Computed values

Formula & Space group & Case & Method & Remark & Result & measured \\
\hline
rock-salt ZnO & Fm-3m & - & PBE & - & static dielectric constant 30 & ZnO (P63mc): static permittivity = 8.75 \\
intermetallic TaNbBi$_2$ & Pc & - & SCAN & doubtful: it includes the strain energy of another functional's geometry & enthalpy of formation 0.4 eV per atom & - \\
RbMg$_2$AsSe & I-4m2 & - & PBEsol+D3 & - & V/N 32 Å³/atom & - \\
Tl3AsS3 & R3m & - & PBEsol & - & calculated minimum direct band gap 0.717 eV & - \\
O3-type NaCrS2 & R-3m & - & PBEsol & - & enthalpy of formation -1.0 eV per atom & - \\
Pb$_3$ZrSn$_2$O$_9$ (lead zirconium tin oxide) & Cmmm & - & LAK & - & electron band mass 0.34 m₀ & - \\
Bh CoPt & P-6m2 & external pressure of 6 GPa & LAK & - & electronic density of states near the Fermi level (within about 0.2 eV) 0.769 states/eV per atom; Fermi velocity averaged over the Fermi surface 4.573 10⁵ m/s; degree of spin polarisation around E$_F$ -66.04 %; largest single-site spin moment (m$_{max}$) 2.130 μB & CoPt (CuAuI type, P4/mmm) at ambient pressure: ordered moment = 1.6 μB (for Co, atomically ordered) \\
NbTe$_{4}$W & P$\bar{6}$m2 & - & PBE & doubtful: it includes the strain energy of another functional's geometry & enthalpy of formation -0.2 eV per atom & - \\
NbAs & I41md & - & PBEsol & - & wavenumber of the lowest-lying optical phonon at the Brillouin zone centre (negative if imaginary) 144.5 cm^-1 & - \\
ScTiN$_2$ (scandium titanium nitride) & Pmmn & - & PBE & - & a 3.080 Å; unit cell dimension b 4.382 Å; unit cell dimension c 6.198 Å; D$_{calc}$ 4.798 g/cm³; ⟨d$_{NN}$⟩ 2.150 Å & - \\
CrTi4NbN6 & P-3m1 & - & PBEsol & - & a 2.987 Å; unit cell dimension c 14.52 Å; D$_{calc}$ 6.222 g/cm³; ⟨d$_{NN}$⟩ 2.093 Å; minimum distance from Cr to its nearest neighbors 2.049 Å; maximum first-shell bond length around chromium 2.049 Å & - \\
LaLuAl$_2$O$_6$ (lanthanum lutetium aluminum oxide) & I-42m & - & r2SCAN+D3(BJ) & - & calculated bandgap energy 4.4 eV & - \\
Sr$_2$TiFeO$_6$ (strontium titanium iron oxide) & P4/mmm & - & HSE06 & - & largest single-site spin moment (m$_{max}$) 3.408 μB & - \\
theta-Al2O3 & C2/m & -3% biaxial strain in the (001) plane & LDA & - & electron band mass 0.45 m₀ & - \\
BiSbSeTe$_2$ & - & 2D sheet, uniaxial Δa/a$_0$ = +3% at fixed transverse dimensions, with a the shortest lattice vector & PBE & - & electron affinity χ 4.6 eV & - \\
alpha-MoSi$_2$ & I4/mmm & external pressure of 3 GPa & LAK & - & electronic density of states near the Fermi level (within about 0.2 eV) 0.063 states/eV per atom & - \\
CdGeO2 & P4mm & - & LDA & - & electron band mass 0.43 m₀ & - \\
intermetallic Ni$_3$Fe & R-3m & - & LDA & - & electronic density of states near the Fermi level (within about 0.2 eV) 1.375 states/eV per atom; Fermi velocity averaged over the Fermi surface 2.524 10⁵ m/s; degree of spin polarisation around E$_F$ -48.02 %; largest single-site spin moment (m$_{max}$) 2.185 μB & Ni3Fe (Pm-3m): ordered moment = 2.97 μB (for Fe, neutron diffraction) \\
NbWS$_2$Se$_2$ & - & 2D sheet, +1% uniaxial strain along the shortest lattice vector & LDA & doubtful & WF 5.7 eV & - \\
ScSbSe$_2$Te & R3m & - & LDA & - & enthalpy of formation -0.9 eV per atom & - \\
GaAlSe$_3$ (gallium aluminum selenide) & Cm & - & SCAN & - & hole effective mass (harmonic mean over directions) 0.775 m₀ & - \\
K$_2$Ag$_2$SeTe & P4mm & - & PET-OMat-S (machine-learned potential) & - & wavenumber of the lowest-lying optical phonon at the Brillouin zone centre (negative if imaginary) 23.42 cm^-1 & - \\
HfTiN$_2$ (hafnium titanium nitride) & P4/mmm & biaxially strained by -1% in the (100) plane & PBE & - & electronic density of states near the Fermi level (within about 0.2 eV) 0.391 states/eV per atom; Fermi velocity averaged over the Fermi surface 7.655 10⁵ m/s & - \\
intermetallic TlIn$_2$ & P6/mmm & in the unit cell of TlBi$_2$ & PBE & doubtful: differences from other cells or methods may come from unequal k-meshes, smearings or other settings & wavenumber of the lowest-lying optical phonon at the Brillouin zone centre (negative if imaginary) 29.79 cm^-1 & - \\